| Crystal | Symmetry | Theory | Average volume per atom [A^3/atom] | experiment |
|---|---|---|---|---|
| NaZnSb | P4/nmm, No. 129 | MACE-MPA-0 (machine-learned potential) | 25 | volume = 24.61 Å³/atom (diffraction) |